Calculated properties

| Formula | Space group | System | measured | Functional | Remark | Magnetization M [Bohr magnetons per atom] |
|---|---|---|---|---|---|---|
| MnAgIn2Te4 | I-42m | under biaxial strain of +1.5% in the (001) plane | - | r²SCAN | - | 0.5 |
| CaCrCl6 | R-3 | - | - | r2SCAN+SOC | - | 0.3 |
| FeCo3Ni3 | P6_3/m | under biaxial strain of -3.6% in the (0001) plane | - | r²SCAN | - | 1.4 |
| FeCu2 | P21/m | on the lattice of FeIr2 | - | GGA-PBEsol | - | 0.0 |
| HoCo3B2 | P6/mmm | - | saturation moment per atom 1.627 μB (magnetization at 4.2 K up to 7 T) | MGGAC | - | 0.8 |
| In2PbFeCl6 | R-3 | -0.8% uniaxial strain along [11-20] | - | AM05 | - | 0.4 |
| Cu2MnGa | Fm-3m | spins parallel | - | r²SCAN | doubtful | 1.0 |
| U2NBiS2 | P-4m2 | - | - | SOGGA | - | 0.8 |
| FePtGa2 | P4/mmm | - | - | LDA | - | 0.1 |
| Fe7Ni | Cmmm | under biaxial strain of +3.6% in the (001) plane | - | GGA-PBEsol | - | 2.1 |
| PtCoGeSi | P4mm | on the lattice of PtTiGeSi | - | MVS | - | 0.2 |
| BiFeO3 | R3m | - | BiFeO3 (perovskite): saturation moment per atom 0.01 μB (in a saturating field, 5 K, weak ferromagnetism of canted antiferromagnet, epitaxial film, SQUID magnetometry) | rSCAN | - | 1.0 |
| Sn2VMo2Te10 | P-3m1 | - | - | LDA | - | 0.1 |
| Gd2AgZn | P4/mmm | - | - | r²SCAN | - | 3.8 |
| Co2GaGe | Fm-3m | +2.25% [111] uniaxial strain, lateral dimensions fixed | - | SCAN+rVV10 | - | 0.4 |
| BaRhBiO6 | P-31c | - | - | HSE | - | 0.2 |
| PuSi2 | Cmmm | - | - | GGA-PBEsol | - | 0.0 |
| TaFe6Cd | P4/mmm | on the lattice of TaFe6Ga | - | GGA-PBEsol | - | 1.5 |
| CoPt2Ni9 | P-3m1 | under biaxial strain of -1% in the (0001) plane | - | r²SCAN | - | 0.8 |
| Rb2MnI6 | Fm-3m | on the lattice of K2MnI6 | - | HSEsol | - | 0.3 |
| VFeCoAu | Pmmm | - | - | r²SCAN | doubtful | 0.4 |
| Co3CuIn4 | P3m1 | - | - | MS-B86bl | - | 0.7 |
| Mn3HgS4 | Pmm2 | lattice parameters set to Cd3HgS4 values | - | GGA-PBEsol | - | 1.9 |
| WCo4Pt | F-43m | - | - | HSE | - | 1.0 |
| MnFe3PtNi3 | Imm2 | +0.5% biaxial strain in the (001) plane | - | r²SCAN | - | 1.9 |
| gaspéite (NiCO3) | - | -1% strain applied along the [1-100] axis | - | r²SCAN | not the ground state | 0.4 |
| SrMo2O4 | Imma | - | - | GGA-PBEsol | - | 0.0 |
| Mn3CuAl4 | Pmmm | +2.4% (001) biaxial strain, out-of-plane dimension fixed | - | MS-B86bl | - | 0.9 |
| Co8Sn | I4/mmm | AFM stacking of FM (001) layers | - | MGGAC | - | 0.0 |
| Mg2GdAg | I4/mmm | - | - | LDA (VWN) | - | 0.0 |
| Ba6Re2N6O | R-3 | -1.6% biaxial strain in the (0001) plane | - | GGA-PBEsol | doubtful | 0.1 |
| LaNiO6Br | P312 | - | - | HSE | not the ground state; doubtful: two programs disagree under PBEsol | 0.2 |